Simulation summary

Formula & Symmetry & System & Functional & Remark & Result & experiment \\
\hline
Pb3Hf2NbO9 & P4/mmm, tetragonal & - & SevenNet-l3i5 (machine-learned potential) & - & formation enthalpy -2.3 eV atom⁻¹ & - \\
Ta2I2F11 & C2, monoclinic & - & r2SCAN+D3(BJ) & - & formation enthalpy -2.9 eV atom⁻¹ & - \\
YScAl2O6 & I-42m, tetragonal & - & SevenNet-l3i5+D3(BJ) (machine-learned potential) & - & lowest zone-center optical phonon frequency (negative if imaginary) -229.4 cm-1 & - \\
LiCl & P63mc, hexagonal & - & DFT (PBE) & - & modulus of rigidity (Hill average) 9.02 GPa; Young's modulus (Voigt–Reuss–Hill average) 24.12 GPa; ΔE relative to the B1 phase -25.10 meV atom⁻¹; polycrystalline Poisson's ratio ν (Hill average) 0.336; polycrystalline P-wave velocity 4.663 km s⁻¹; aggregate shear-wave velocity VS 2.316 km s⁻¹ & LiCl (Fm-3m): shear modulus = 19.3 GPa, longitudinal speed of sound = 5.26 km/s (298 K); LiCl (NaCl structure, Fm-3m): Young's modulus = 47.97 GPa (polycrystal, 298 K, Voigt-Reuss-Hill average of single-crystal constants, from single-crystal elastic constants), Poisson's ratio = 0.248 (polycrystal, 298 K, Voigt-Reuss-Hill average of single-crystal constants, from single-crystal elastic constants), transverse speed of sound = 3.058 km/s (polycrystal, derived from elastic constants and density, VRH average) \\
HfZrS2Se2 & Pm, monoclinic & under uniaxial strain of +2.4% in the [010] direction, other dimensions fixed & PET-OMat-S+D3(BJ) (machine-learned potential) & - & lowest zone-center optical phonon frequency (negative if imaginary) 66.23 cm-1 & - \\
AlTaP2Cl2 & P2/m, monoclinic & - & r2SCAN+rVV10 & doubtful & mean density of states in a window of roughly ±0.2 eV centred on EF 0.457 states/eV per atom & - \\
GeSi5N8 & Pm, monoclinic & biaxially strained by +0.75% in the (001) plane & DFT (PBE) & - & maximum distance from Si to its first-shell neighbors 1.775 Å; perpendicular strain ε⊥ along the (001) normal -0.526 % & - \\
MgZnSn2O6 & R3, rhombohedral & biaxially strained by +1% in the (0001) plane & PBE+D3 & - & strain energy Es 2.394 meV atom⁻¹; average in-plane stress (tensile positive) 3.174 GPa & - \\
SiO2 & P6222, hexagonal & biaxially strained by -1.2% in the (0001) plane & DFT (PBE) & without LO-TO splitting & highest-frequency Γ mode without LO–TO splitting 1175 cm-1 & unstrained SiO2 (rutile (stishovite), P42/mnm): highest zone-centre phonon = 967 cm⁻¹ (Raman scattering) \\
Mg5ZnO6 & C2/m & -0.75% biaxial strain in the (010) plane & DFT (PBE) & - & strain energy Es 1.342 meV atom⁻¹; average in-plane stress (tensile positive) -2.702 GPa & - \\
Hg2Sb2Te5 & P-3m1 & - & r2SCAN+rVV10 & - & calculated band gap 0.0 eV & - \\
W3Re & P2/m, monoclinic & biaxially strained by +1% in the (001) plane & DFT (PBE) & - & calculated band gap 0.0 eV & unstrained W3Re (A15, Pm-3n): band gap = 0 eV (a metal, no gap) \\